Computed values

Q: What does PBEsol+DMFT give for NbWCN in I41md, tetragonal?
A: The calculated band-gap energy is 0.00 eV.

Task: estimate the r2SCAN meta-GGA result for B19 WIr.
Answer: lowest zone-center optical phonon frequency (negative if imaginary) 91.01 1/cm

Q: What does HSE06 hybrid DFT give for Li5InO4 in C2/m?
A: The calculated lowest direct band-gap energy E_dir is 3.917 eV.

Task: estimate the PET-OMAD-S (machine-learned potential) result for BeCdZnS3 in Cm, monoclinic.
Answer: average volume per atom 19.2 Å^3/atom

Task: estimate the DFT-LDA result for Ba2Cu2CoO2S2 in I4/mmm (at 3 GPa).
Answer: near-Fermi-level density of states (DOS, window half-width ≈ 0.2 eV) 0.418 states/eV per atom, spin polarisation near the Fermi level -52.43 % and largest atomic spin magnetic moment 1.520 Bohr magnetons
In the lab, Ba2Cu2CoO2S2 (I4/mmm) at ambient pressure shows an ordered moment of 4.45 μB (for Co, powder neutron diffraction).

Q: What does RPA@r2SCAN give for InNbO3 in R3m, rhombohedral?
A: The E_form is -2.12 eV atom⁻¹.

Q: What does PET-MAD-S 1.6 (machine-learned potential) give for CsLiSnBr4Cl2 in C2, monoclinic ((001)-plane biaxial strain: -3%)?
A: The lowest zone-center optical phonon frequency (negative if imaginary) is 30.16 1/cm.

Q: What does DFT (PBEsol) give for ZrRhAg2 in I4/mmm?
A: The average volume per atom is 16.5 Å^3/atom.

Task: estimate the PET-OMAD-S (machine-learned potential) result for BaTe in P63/mmc, hexagonal (remark: without LO-TO splitting).
Answer: highest phonon wavenumber at q = 0 (without LO–TO splitting) 120 1/cm

Task: estimate the r2SCAN meta-GGA result for MgCd4TeS4 in Imm2 (remark: doubtful).
Answer: ε∞ (isotropic average) 5.469 and polarization-averaged long-wavelength refractive index 2.339

Task: estimate the r2SCAN+D3(BJ) result for CuAgSe4O10 in P-1, triclinic (remark: doubtful: the cells may be in different spin or electronic states, so their differences needn't come from the stated change).
Answer: highest phonon frequency at q = 0 for the cell used in the calculation 843.6 1/cm

Task: estimate the r2SCAN+rVV10 result for PdNi4AlP in P4/mmm, tetragonal.
Answer: E_form -0.57 eV atom⁻¹

Q: What does r2SCAN meta-GGA give for CuGaSi2O6 in R32, rhombohedral (remark: without LO-TO splitting)?
A: The highest phonon wavenumber at q = 0 (without LO–TO splitting) is 868 1/cm.

Task: estimate the HSE06 hybrid DFT result for Hf2Sn in I4/mcm, tetragonal (in the unit cell of Hf2Ge).
Answer: calculated band-gap energy 0.00 eV

Q: What does HISS give for Mg5Au3 in Cmmm, orthorhombic?
A: The calculated band-gap energy is 0.00 eV.

Q: What does HSE06 hybrid DFT give for Cu3Sn in Pm-3m, cubic?
A: The near-Fermi-level density of states (DOS, window half-width ≈ 0.2 eV) is 0.247 states/eV per atom and the ⟨vF⟩ is 12.88 10⁵ m/s.

Task: estimate the PET-OMat-S (machine-learned potential) result for Ba4N2HBr in R-3m (+0.75% biaxial strain in the (0001) plane).
Answer: average volume per atom 27.8 Å^3/atom

Q: What does r2SCAN meta-GGA give for ScGe in Cmcm, orthorhombic?
A: The lowest zone-center optical phonon frequency (negative if imaginary) is 115.4 1/cm.

Q: What does mBEEF give for YZrB4 in Immm, orthorhombic?
A: The E_form is -0.77 eV atom⁻¹.

Q: What does DFT (PBEsol) give for TiMn2Ga in Fm-3m, cubic ((001)-plane biaxial strain: +1.2%) (remark: doubtful)?
A: The near-Fermi-level density of states (DOS, window half-width ≈ 0.2 eV) is 0.554 states/eV per atom, the ⟨vF⟩ is 1.893 10⁵ m/s, the spin polarisation near the Fermi level is -83.98 %, the largest atomic spin magnetic moment is 1.781 Bohr magnetons, the strain energy is 2.827 meV per atom and the mean in-plane stress σ∥ (positive = tensile) is 3.068 GPa.

Task: estimate the Hartree-Fock result for ceria (CeO2) ([110] axis strained uniaxially by +1.6%).
Answer: calculated lowest direct band-gap energy E_dir 14.17 eV
In experiments on unstrained CeO2 (cubic fluorite, Fm-3m), the smallest direct gap is 3.27 eV (powder, UV-vis absorption).

Q: What does r2SCAN+rVV10 give for Mg2Pb3S5 in R-3m, rhombohedral ([1-100] axis strained uniaxially by +2%)?
A: The calculated lowest direct band-gap energy E_dir is 1.161 eV.

Task: estimate the PBE0 result for CdInPTe in R3m, rhombohedral.
Answer: calculated band-gap energy 0.98 eV

Task: estimate the r2SCAN meta-GGA result for ZrTi2CuN in P4/mmm, tetragonal.
Answer: E_form -0.86 eV atom⁻¹

Q: What does r2SCAN meta-GGA give for TiPtSi in F-43m, cubic (at p = 2 GPa)?
A: The average volume per atom is 16.7 Å^3/atom.

Q: What does r2SCAN+D3(BJ) give for Zr3S3SeTe2 in Cm (+1.5% biaxial strain in the (001) plane)?
A: The lowest zone-center optical phonon frequency (negative if imaginary) is 44.35 1/cm.

Task: estimate the r2SCAN meta-GGA result for RuRh3Au4 in C222, orthorhombic.
Answer: vL (polycrystal) 4.249 km/s, shear sound speed (polycrystalline) 1.874 km/s and elastic-constant Debye temperature TD 252.6 K

Task: estimate the DFT-LDA result for Sr2CdO3 in I4/mmm, tetragonal (at p = 8 GPa).
Answer: average volume per atom 14.2 Å^3/atom

Task: estimate the DFT-LDA result for RuCo2GeSi2 in P4mm (remark: doubtful: it includes the strain energy of another functional's geometry).
Answer: E_form -0.40 eV atom⁻¹

Q: What does HSE12 give for MgCdS2 in R3m, rhombohedral (at p = 6 GPa)?
A: The calculated band-gap energy is 3.55 eV.

Q: What does r2SCAN+D3(BJ) give for Cs2NaIrCl6 in Fm-3m, cubic ([110] axis strained uniaxially by -0.8%)?
A: The average volume per atom is 26.6 Å^3/atom.

Q: What does evGW0@r2SCAN give for BaCaHf2O6 in Imm2 (on the lattice of SrCaHf2O6)?
A: The calculated lowest direct band-gap energy E_dir is 6.193 eV.